Simulation summary

- ZrHf2Se6 (P-31m): rev-vdW-DF2 C44 12.60 GPa, polycrystalline Poisson's ratio ν (Hill average) 0.210
- Ti₂MoFe (P4/mmm): DFT-r2SCAN Debye temperature from elastic constants 416.4 K
- ordered SnMoS₃.₅Te₀.₅ (Cm), N dopant on a S site (N(S)) (site 4 of 5), 1 of 28 replaced: DFT-PBEsol near-Fermi-level density of states (DOS, window half-width ≈ 0.4 eV) 0.400 states/eV per atom
- Sc₃Zr (Pmmn): DFT-r2SCAN bulk modulus B0 65 GPa
- K₂MgGeSe₄ (I4̄2m), (100) facet, 11.9 Å thin film: SCAN CBM depth below vacuum 3.5 eV
- Y₂CuAl₃ (Cm): DFT-PBEsol (remark: without LO-TO splitting) ω_max(Γ) 354 cm⁻¹
- zircon-type LuVO4 (I41/amd): r2SCAN+D3(BJ)-ATM computed widest band gap in the vicinity of the Fermi level 3.324 eV, computed highest occupied to lowest unoccupied eigenvalue gap 3.324 eV [experiment: band gap 3.87 eV (luminescence excitation spectra)]
- Co₂PdNi (P6̄m2): DFT-r2SCAN C12 190.8 GPa, C13 122.5 GPa, C33 359.8 GPa, C44 55.51 GPa, maximum local spin moment 2.040 μ_B, polycrystalline Poisson's ratio ν (Hill average) 0.346
- LiLa₂FeO₆ (R3̄), Bi dopant on a Li site (Bi(Li)), 1 of 4 replaced: DFT-HSE06 (remark: not the ground state) computed highest occupied to lowest unoccupied eigenvalue gap 2.458 eV, M_tot per cell 14 μ_B, maximum local spin moment 3.500 μ_B
- ordered IrGa₀.₇₅Al₀.₂₅ (P4/mmm), neutral interstitial He atom (Heᵢ), supercell of 32 atoms: DFT-r2SCAN (remark: doubtful) near-Fermi-level density of states (DOS, window half-width ≈ 0.4 eV) 0.242 states/eV per atom
- Y₄SeS₂ (R3̄m), (101̄1) facet, 6.6 Å thin film: BEEF-vdW near-Fermi-level density of states (DOS, window half-width ≈ 0.2 eV) 0.970 states/eV per atom
- TiAuAl (F-43m): DFT-PBEsol bulk modulus B0 130 GPa
- SrMgCu₂Zn₂ (P3̄m1): DFT-PBEsol enthalpy of formation -0.1 eV atom⁻¹
- YTaN2 (Pnma): DFT-HSE06 near-Fermi-level density of states (DOS, window half-width ≈ 0.4 eV) 0.124 states/eV per atom
- perovskite LaZrNO₂, S dopant on a N site (S(N)), 1 of 8 replaced: DFT (LDA) (remark: doubtful: it includes the strain energy of another functional's geometry) ΔE_sub 0.9 eV
- ordered Sr₀.₈Ca₀.₂O (I4/m), (001) facet, 7.6 Å thin film: MACE-MPA-0 (machine-learned potential) surface energy per unit area 0.5 J/m2